Calculated properties

| Formula | Space group | Case | Method | Remark | Result | experimental value |
|---|---|---|---|---|---|---|
| rock-salt zinc(II) oxide | Fm-3m, #225 | pressurized to 3 GPa | DFT-PBEsol | - | calculated direct band gap 2.347 eV | ZnO (P63mc) at ambient pressure: band gap = 3.2 eV (300 K) |
| ordered Sn0.5Si0.5O2 | I-4, #82 | - | PET-OMAD-S (machine-learned potential) | - | mean atomic volume 17.8 Å³ per atom | - |
| Al2AsBP2 | I-4m2, #119 | - | DFT-PBEsol | - | bulk modulus B_0 97 GPa | - |
| AgCu2Pt | I-4m2, #119 | - | DFT-PBEsol | - | mean atomic volume 13.7 Å³ per atom | - |
| cubic perovskite potassium vanadium trifluoride | - | - | MACE-MPA-0+D3(BJ) (machine-learned potential) | not the ground state | mean atomic volume 14.8 Å³ per atom | volume = 14.10 Å³/atom (diffraction) |
| zinc-blende cuprous chloride | - | - | DFT-PBEsol | - | directionally averaged hole effective mass (harmonic mean) 0.684 m₀; Hill-averaged shear modulus G_H 10.42 GPa; isotropic Young's modulus in the Voigt–Reuss–Hill (VRH) scheme 29.65 GPa; stiffness matrix element C11 71.79 GPa; stiffness matrix element C12 59.79 GPa | hole mass = 2 m_e (from emission band temperature shift, exciton-electron collision emission), shear modulus = 8.9 GPa, Young's modulus = 24.8 GPa, C11 = 47 GPa (sphalerite, 300 K), C12 = 36.3 GPa (sphalerite) |
| Al2CuNi | P4/mmm, #123 | - | DFT-PBEsol | - | resistivity ρ at 300 K 5.9 micro-ohm cm | - |
| TiSb2 | I4/mcm | +1.5% biaxial strain in the (001) plane | vdW-DF2 | - | mean atomic volume 25.4 Å³ per atom | unstrained TiSb2 (I4/mcm): volume = 21.42 Å³/atom (293 K, diffraction) |
| O3-NaO2Rh | - | - | PET-OMAD-S (machine-learned potential) | - | mean atomic volume 10.7 Å³ per atom | volume = 10.75 Å³/atom (diffraction) |
| cubic diamond (carbon) | - | pressurized to 10 GPa | PET-OMAD-S (machine-learned potential) | - | mean atomic volume 5.5 Å³ per atom | C (Fd-3m) at ambient pressure: volume = 5.67 Å³/atom (313 K, diffraction) |
| silicon dioxide (SiO2) | Cc, #9 | - | HSE06@PBE | - | calculated VBM–CBM gap 7.53 eV | SiO2 (phase not stated): band gap = 9.0 eV (300 K) |
| dolomite C2CaMgO6 | R-3, #148 | - | DFT-PBEsol | - | Hill-averaged shear modulus G_H 45.93 GPa; isotropic Young's modulus in the Voigt–Reuss–Hill (VRH) scheme 118.9 GPa; highest zone-center phonon frequency of the computed cell 1441 1/cm; mixing enthalpy with respect to R-3c CaCO3 and R-3c MgCO3 -4.451 meV atom⁻¹; Poisson's ratio (Voigt–Reuss–Hill average) 0.295; longitudinal wave velocity of the polycrystalline aggregate 7.398 km/s | shear modulus = 45 GPa (dolomite), Young's modulus = 116.6 GPa (dolomite), Poisson's ratio = 0.295 (dolomite), longitudinal speed of sound = 6.93 km/s (dolomite, isotropic polycrystalline average) |
| Pt2Si | I4/mmm | at 2.5 GPa | PET-MAD-S 1.6 (machine-learned potential) | doubtful | mean atomic volume 15.2 Å³ per atom | Pt2Si (I4/mmm) at ambient pressure: volume = 15.49 Å³/atom (diffraction) |
| Ga3NP2 | P3m1, #156 | - | DFT-PBEsol | without LO-TO splitting | ω_max(Γ) 570 1/cm | - |
| Al3Cu | I4/mmm, #139 | - | PW91 | - | average DOS within approximately ±0.2 eV of the Fermi level 0.341 states/eV per atom; mean Fermi speed 12.38 10⁵ m/s | - |
| clausthalite (lead(II) selenide) | - | - | GW (G0W0 from PBEsol) | - | calculated VBM–CBM gap 0.56 eV | band gap = 0.26 eV (halite, 298 K) |
| ordered AlP0.75As0.25 | P-4m2, #115 | - | DFT-PBEsol | - | mean atomic volume 21.1 Å³ per atom | - |
| SrLa3 | Pm-3m | - | DFT-PBEsol | - | formation energy from the elements 0.14 eV atom⁻¹ | - |
| NbAl2Ir | P4/mmm | - | DFT-PBEsol | without LO-TO splitting | ω_max(Γ) 370 1/cm | - |
| SrGaSnH | P3m1 | +1.5% uniaxial strain along [0001] | DFT-PBEsol | - | Hill-averaged shear modulus G_H 32.52 GPa; isotropic Young's modulus in the Voigt–Reuss–Hill (VRH) scheme 77.77 GPa; stiffness matrix element C11 115.0 GPa; stiffness matrix element C12 29.72 GPa; stiffness matrix element C13 18.58 GPa | - |
| L21-AlNi2Ti | - | - | DFT-PBEsol | - | average DOS within approximately ±0.2 eV of the Fermi level 0.855 states/eV per atom; mean Fermi speed 2.885 10⁵ m/s; Hill-averaged shear modulus G_H 71.75 GPa; isotropic Young's modulus in the Voigt–Reuss–Hill (VRH) scheme 190.0 GPa; stiffness matrix element C11 233.8 GPa; stiffness matrix element C12 152.9 GPa | AlNi2Ti (phase not stated): Young's modulus = 262.3 GPa (reaction phase in brazed joint, nanoindentation) |
| Na3LiCl4 | Pm-3m | - | optB88-vdW | doubtful: the cell and its end members may not have kept one structure | mixing enthalpy with respect to Fm-3m NaCl and Fm-3m LiCl 22.67 meV atom⁻¹ | - |
| MgZnO2 | P4/mmm | +1.2% biaxial strain in the (001) plane | MS2 | - | directionally averaged hole effective mass (harmonic mean) 0.740 m₀; E(ε) − E(0) 2.347 meV atom⁻¹; average of the two in-plane principal stresses (tension taken as positive) 2.914 GPa | - |
| C6Y | Pm-3m, #221 | - | DFT-PBEsol | - | formation energy from the elements 2.01 eV atom⁻¹ | - |